Computed values

* SrSn5Se6 [C2/m]: r2SCAN+rVV10 mean Bader charge on strontium atoms 1.48 e, mean Bader charge on tin atoms 0.92 e, mean Bader charge on selenium atoms -1.01 e
* Ca1 In7 Pt2 [I4/mmm, tetragonal]: r²SCAN L* (CIELAB colour) 85, a* 0.00, CIELAB b* (+ yellow, − blue) 4, C* (CIELAB color) 4
* KY(SeO3)2 [Pnma]: r²SCAN cell volume per atom 16.8 Å3/atom [observed: volume = 16.55 Å³/atom (298 K, diffraction)]
* Au1 In5 Se8 [P-42m, tetragonal]: r2SCAN+rVV10 theoretical band gap 0.41 eV
* SrBiO2F [P21/m]: r2SCAN shifted to the HSE06 gap real part of the refractive index at 589 nm with the electric field 53° off the a axis 1.87, refractive index n for 589 nm light polarised at 25° to the c axis 1.98, RI at 589 nm (along b) 1.99
* Sc2AgGa3 [Pmm2]: r²SCAN plasma frequency 4.16 eV, rms electron group velocity at E_F 4.84 ×10⁵ m/s, interconnect figure of merit ρλ 14.9 ×10⁻¹⁶ Ω m², ω_p,min 3.43 eV, maximum plasma frequency 4.97 eV, product of bulk resistivity and mean free path (ρ_0λ) along the optimal axis 11.0 ×10⁻¹⁶ Ω m²
* K1 Pu1 Se3 Zn1 [Cmcm, orthorhombic]: r2SCAN+rVV10 electric field gradient V_zz at K -0.26 ×10²¹ V/m², K quadrupolar asymmetry parameter η_Q 0.47, magnitude of e²qQ/h at the K site 0.374 MHz, frequency of the uppermost K NQR line 0.194 MHz, electric field gradient V_zz at Zn -3.97 ×10²¹ V/m², Zn quadrupolar asymmetry parameter η_Q 0.29
* Ac1 Li2 Rb1 Sb2 [P-3m1, trigonal]: r2SCAN+rVV10 electron density-of-states effective mass 4.6 m0, effective DOS N_c (T = 300 K) 2.5e+20 per cm³, energy separation to the next conduction band 1.01 eV, hole effective mass m_h* 0.46 m0, hole density-of-states effective mass 0.96 m0, valence band effective density of states N_v at room temperature 2.4e+19 per cm³